Calculated properties

Calculations on Ti3Cu2Al (Pmmn) with LDA yield a volume of 14 Å³/atom.
With GGA-PBEsol, we obtain for a neutral vacant Pt site (Va_Pt) (site 1 of 7) in GePdPt7Si7 (Pm) (supercell size: 32 atoms) a density of states within about 0.4 eV of the Fermi level of 0.261 states/eV per atom.
Calculations on Al2Ga2NPSb2 (P2) with GGA-PBEsol (remark: doubtful: the cell and its end members may not have kept one structure) yield an energy of mixing from GaAlPSb and GaAlNSb in the P2221 structure of 37.71 meV/atom.
Calculations on K substituting for Ba in cubic BaSnO3 (Pm-3m) (25% K) with PBEsol0 yield a theoretical gap between filled and empty levels of 0.000 eV.
Calculations on HfO6Pb2Sn (P4mm) with MACE-MPA-0 (machine-learned potential) yield an energy of formation of -2.1 eV/atom.
With revPBE, we obtain for a (110)-cut slab of GaLi2PTe (about 10 Å thick, orientation given in the ordered crystal's axes, with sodium in place of the outermost lithium) a work function of 2.4 eV.
Calculations on a Zr dopant on a Hf site (Zr_Hf) in Hf3InN4 (Pm-3m) (1 out of 24) with r²SCAN (remark: doubtful) yield a density of states within about 0.4 eV of the Fermi level of 0.329 states/eV per atom.
Calculations on an I dopant on a Se site (I_Se) in a sheet of HfSe2 (biaxial ε_∥ = -0.8%, doping level 1 in 24) with GGA-PBEsol (remark: doubtful) yield a work function of 5.0 eV.
With MACE-MPA-0+D3(BJ) (machine-learned potential), we obtain for beta-MgCl2 (P-3m1) a volume of 22 Å³/atom. Measurements on MgCl2 (P-3m1) find a volume of 22.68 Å³/atom (diffraction).
Calculations on GeSi7 (P-43m) with r²SCAN yield a transverse speed of sound in a polycrystal of 4.963 km/s and an elastic Debye temperature of 597.2 K.
Calculations on a Ru dopant on an Ir site (Ru_Ir) in Al4CuIr (I422) (1 out of 4) with GGA-PBEsol yield a lattice constant a of 6.013 Å, a lattice constant c of 4.997 Å, a mean distance from the doped site to its 10 nearest neighbours of 2.549 Å and a change in volume per atom of -0.120 %.
With LDA, we obtain for a sheet of MoO3-II (P21/m) (1 layer) an ionization energy of 8.7 eV. When MoO3 (Pnma) is measured, the ionisation energy is 9.5 eV.
With LDA, we obtain for CdInScSe4 (P222) a theoretical band gap of 1.0 eV.
Calculations on a (1 0 0)-oriented LiO3Ta surface (Cmcm) (6.6 Å thick layer) with LDA (remark: doubtful: it includes the strain energy of another functional's geometry) yield a surface energy of 0.3 J/m2.
With HSE, we obtain for a (1 1 0)-oriented half-Heusler PdSbSc surface (4.4 Å thick layer) a theoretical smallest direct gap of 0.874 eV.
With HSE, we obtain for MoO10V2W (P-4) a theoretical band gap of 2.1 eV.
Calculations on a neutral vacant Se site (Va_Se) (site 1 of 2) in Ga4SSe2Te (P3m1) (supercell size: 32 atoms) with HSE06+D3(BJ) yield a theoretical widest gap near the Fermi level of 0.408 eV and a theoretical gap between filled and empty levels of 0.408 eV.
With GGA-PBEsol, we obtain for Sc2ZnO4 (Fd-3m) a lattice constant a of 8.711 Å, a density of 4.408 g/cm³, a mean distance to the nearest neighbour of 2.043 Å and a mean distance from Zn to its 4 nearest neighbours of 2.018 Å.
Calculations on Li2NbO6Ta (R-3) with HSE06@PBE yield a theoretical band gap of 4.7 eV.
Calculations on AlLaO3 (I4/mcm) with GGA-PBE yield a lattice constant a of 5.387 Å, a lattice constant c of 7.672 Å, a density of 6.381 g/cm³, a mean distance to the nearest neighbour of 2.042 Å and a shortest distance between two atoms of 1.918 Å. As measured, AlLaO3 (rhombohedral perovskite, R-3c) has a density of 6.51 g/cm³.
With GGA-PBEsol, we obtain for Ga4GeLi4Si3 (P-43m) a density of 3.774 g/cm³, a mean distance to the nearest neighbour of 2.542 Å, a lattice constant a of 5.886 Å, a mean distance from Si to its 4 nearest neighbours of 2.542 Å and a mean distance from Ge to its 4 nearest neighbours of 2.569 Å.
Calculations on CdF8Mg2Pb (I4/mmm) with GGA-PBE yield a theoretical band gap of 3.8 eV.
With PET-OMat-S+D3(BJ) (machine-learned potential), we obtain for Mn substituting for Ru (next to 1 Ge, 6 Ru and 6 Si) in Ru4GeSi3 (R3) (1 in 16) a substitution energy of 0.4 eV.
Calculations on Pb5S4Se (I4/mmm) with PET-OMAD-S (machine-learned potential) yield a bulk modulus of 53 GPa.